Simulation summary

Formula	Space group	System	Theory	Remark	Result	experiment
Rb<sub>2</sub>Se<sub>5</sub>	C2/m	-	WC	-	cell volume per atom 30.5 Å^3/atom	Rb2Se5 (P212121): volume = 32.22 Å³/atom (diffraction)
VMn2Ge	P4/mmm	+1.2% biaxial strain in the (100) plane	PBEsol	-	cell volume per atom 11.7 Å^3/atom	-
Pt	R-3m	-	r²SCAN	-	cell volume per atom 15.4 Å^3/atom	Pt (Fm-3m): volume = 15.08 Å³/atom (diffraction)
full-Heusler ZrCo<sub>2</sub>Ga	Fm-3m	-	LDA	-	net magnetic moment μ 0.19 Bohr magnetons per atom	-
Nb<sub>6</sub>MoOs	Pmmm	-	LDA	-	N(E) within ~0.2 eV of E<sub>F</sub> 0.660 states/eV per atom	-
CdSn<sub>4</sub>Se<sub>5</sub>	I4/m	biaxially strained by +0.75% in the (001) plane	rMS-RPBEl	doubtful: the gap is so narrow that the bands may be crossed or inverted	calculated minimum direct band gap 0.310 eV	-
ordered Hg<sub>0.2</sub>Cd<sub>0.8</sub>S	I-4	-	PBEsol	-	direction-averaged hole mass m<sub>h</sub> (harmonic mean) 0.211 m_e	-
Pd<sub>2</sub>CuAl	P4/mmm	at the lattice parameters of Pd<sub>2</sub>CuIn	r²SCAN+rVV10	-	N(E) within ~0.2 eV of E<sub>F</sub> 0.209 states/eV per atom; avg. Fermi velocity v<sub>F</sub> 5.810 10⁵ m/s	-
L12-ordered CoPt<sub>3</sub>	-	+0.75% uniaxial strain parallel to [110]	r²SCAN	-	ρ 18.48 g cm⁻³; average distance from each atom to its closest neighbor 2.728 Å; minimum first-shell distance around Co 2.728 Å; maximum distance from Co to its first-shell neighbors 2.759 Å; mean strain normal to the load axis -0.306 %	-
Zn2GaAl	C2/m	+1.2% biaxial strain in the (001) plane	PBEsol	doubtful	ΔE vs. the undeformed cell 2.114 meV/atom	-
LuZnGe	P6<sub>3</sub>/mmc	-	PBEsol	-	cell volume per atom 18.2 Å^3/atom	-
MgLi<sub>3</sub>	Pm-3m	-	PBEsol	-	softest optical mode frequency at q = 0 (negative if unstable) 214.9 cm-1	-
ScZrTaO<sub>6</sub>	P4<sub>2</sub>nm	under +1.5% shear between [001] and [110]	r²SCAN	-	average distance from each atom to its closest neighbor 2.018 Å; minimum first-shell distance around Sc 2.103 Å; maximum distance from Sc to its first-shell neighbors 2.142 Å	-
Ag<sub>3</sub>PO<sub>4</sub>	P-43n	biaxially strained by +2.25% in the (001) plane	r²SCAN	-	calculated band-gap energy 0.55 eV	-
TaGeSe<sub>2</sub>	P6<sub>3</sub>/mmc	-	r²SCAN	-	N(E) within ~0.2 eV of E<sub>F</sub> 0.420 states/eV per atom; shear modulus (VRH average) 33.38 GPa; E<sub>VRH</sub> 86.32 GPa; single-crystal elastic constant C11 141.7 GPa; single-crystal elastic constant C12 41.38 GPa; single-crystal elastic constant C13 20.40 GPa	-
Cu4O3	I41/amd	-	r²SCAN	-	calculated band-gap energy 0.00 eV	Cu4O3 (I41/amd): band gap = 1.34 eV (film, UV-visible transmission)
C<sub>2</sub>H<sub>6</sub>N<sub>4</sub>S<sub>2</sub>	P2<sub>1</sub>/c	-	LDA	doubtful: it includes the strain energy of another functional's geometry	E<sub>form</sub> -0.27 eV/atom	-
Ti2Ir2In	P4/mbm	-	TASK	-	N(E) within ~0.2 eV of E<sub>F</sub> 0.610 states/eV per atom	-
InAl<sub>2</sub>B<sub>2</sub>Sb<sub>4</sub>As	Imm2	-	M06-SX	-	calculated band-gap energy 0.96 eV	-
MgZn<sub>6</sub>S<sub>6</sub>Se	R3m	biaxially strained by -1% in the (0001) plane	PET-OMat-S+D3(BJ) (machine-learned potential)	-	cell volume per atom 20.0 Å^3/atom	-
ScTiPbN	P63mc	-	MACE-MPA-0 (machine-learned potential)	-	E − E(P-3m1 order, 0% unlike pairs) -22.33 meV/atom	-
thortveitite-type In<sub>2</sub>Si<sub>2</sub>O<sub>7</sub>	-	-	r²SCAN	-	E<sub>form</sub> -2.51 eV/atom	-
TiNb<sub>2</sub>Mn<sub>3</sub>	P4/mmm	-	LDA	-	net magnetic moment μ 0.00 Bohr magnetons per atom	-
TiNiZn<sub>5</sub>	P4/mmm	-	r²SCAN	-	cell volume per atom 14.5 Å^3/atom	-